LDA gives WS2 [P63/mmc] an average volume per atom of 17 Å3/atom. Measurements on WS2 (P63/mmc) find a volume of 17.68 Å³/atom (diffraction).
PET-OMat-S (machine-learned potential) predicts that TiSnO4 [P-42_1m] (2/2 SL) has an average volume per atom of 12 Å3/atom.
PET-OMAD-S (machine-learned potential) gives PbSiSnGe [Pm] (1/1 SL) an average volume per atom of 29 Å3/atom.
PBE gives Pb2Sn2SeSTe2 [Pm] (1/1 SL) an average volume per atom of 31 Å3/atom.